| compound | space group | system | experimental value | functional | remark | result |
|---|---|---|---|---|---|---|
| GdAg8Cd3InSn3Te12S4 | Pm | - | - | r2SCAN+rVV10 | the magnetic order is undecided | largest local moment 6.98 Bohr magnetons; magnetization 0.08 T; energy by which FM order is favored over the best competing order -1 meV per magnetic atom |
| BaGeIrSn₂ | No. 107 | pair: Ge Sn | - | PET-MAD, in a cluster expansion on structures that the potential relaxed and DFT didn't | - | order–disorder transition temperature from an MLIP-based cluster expansion 910 K; antisite fraction at 1000 K from an MLIP-based cluster expansion 30 %; energy of ordering from the cluster expansion of a machine-learned force field 30 meV/atom |
| Ga₂IrZr₆ | No. 189 | - | - | r2SCAN | - | compression modulus 116 GPa |
| I₃InV | No. 194 | - | - | r2SCAN+rVV10, without spin-orbit coupling, averaged at 300 K, over all directions | - | avg. mh* 4.45 m_0 |
| Y5Ge3C | P63/mcm | (10-11) surface | - | r2SCAN | perhaps lowered by a distortion | E_surf 1.12 J/m2 |
| N₂Zn₃ | No. 166 | - | - | r2SCAN | - | compression modulus 128 GPa |
| CeO₆OsRa₂ | No. 194 | - | - | HSE06 | - | calculated energy gap 1.31 eV |
| Ag₃MgNa₂Te₄ | No. 164 | - | - | r2SCAN | - | mass density 5.40 g cm⁻³; decomposition energy (negative if stable) 27 meV/atom; atomisation energy per atom 2.75 eV per atom; N(EF) 0.56 per eV per atom |
| As₂Ca₃Ga₂S₂ | No. 166 | - | - | r2SCAN | - | formation energy -1.52 eV per atom |
| KGdRu3Si2As | P4/nmm | - | - | r2SCAN | - | calculated energy gap 0.00 eV |
| MoO₁₂P₃Tl | No. 148 | interstitial Ag atom | - | r2SCAN | may include the filling of a band | binding energy of an extra silver atom to the host lattice 0.20 eV |
| As₂V(213) surface | No. 140 | - | - | r2SCAN | - | workfunction 4.71 eV |
| In₄Zr₅ | No. 139 | - | - | PBEsol | - | atomic volume 21.7 Å3/atom |
| BaCa₂O₇Ru₂ | No. 36 | - | - | r2SCAN | the magnetic order is undecided | largest local moment 1.10 Bohr magnetons; magnetization 0.30 T; absolute spin polarisation at the Fermi level 100 %; energy by which FM order is favored over the best competing order 0.0 meV per magnetic atom |
| CsNbWN4 | R-3m | (0001) surface | - | r2SCAN+rVV10 | - | ionization potential (IP) 3.60 eV |
| As₁₀K₆Ni₃Ta₃Zn₄ | No. 115 | - | - | r2SCAN+rVV10 | - | layer exfoliation energy 20.1 meV/Å^2 |
| Cd2TeO5 | C2/c | - | - | HSE06 | - | calculated energy gap 2.25 eV |
| Rb2Ni9In11 | R-3m | - | - | r2SCAN | - | atomic volume 21.1 Å3/atom |
| Cd₂FN | No. 141 | - | Cd2FN (alloy, Fm-3m): optical gap = 2.48 eV (298 K, UV-vis diffuse reflectance) | HSE06+D3 | - | calculated energy gap 0.00 eV |
| beta-GeTa₃ | - | - | - | r2SCAN | - | net magnetic moment μ 0.00 μB per atom |
| Mg₂O₄Th | No. 129 | - | - | r2SCAN+U | - | net magnetic moment μ 0.00 μB per atom |
| AgLiS₃Si | No. 9 | P-for-S substitution | - | the study of a defect (r2SCAN, against HSE06's band edges) | - | defect formation energy at mid-gap under the most favorable growth conditions 0.68 eV |
| CsYCdS3 | Cmcm | - | - | HSE06 | - | calculated energy gap 3.77 eV |
| SrY3Si4 | Imm2 | - | - | r2SCAN+rVV10 | the magnetic order is undecided | largest local moment 0.06 Bohr magnetons; magnetization 0.04 T; absolute spin polarisation at the Fermi level 5 % |